First-principles data

Cd3HgTe4 (space group P-43m)
functional: PET-OMAD-S (machine-learned potential)
volume: 34 Å3/atom

CdSbS2Br (space group C2/m)
functional: PET-MAD-S 1.6 (machine-learned potential)
volume: 25 Å3/atom
measured: volume 24.56 Å³/atom (293 K, diffraction)

MoRuN2 (space group Pnnm)
functional: PET-MAD-S 1.6 (machine-learned potential)
volume: 10 Å3/atom

BaAg2SnS4 (space group I222)
functional: GGA-PBE
volume: 26 Å3/atom
measured: volume 24.78 Å³/atom (diffraction)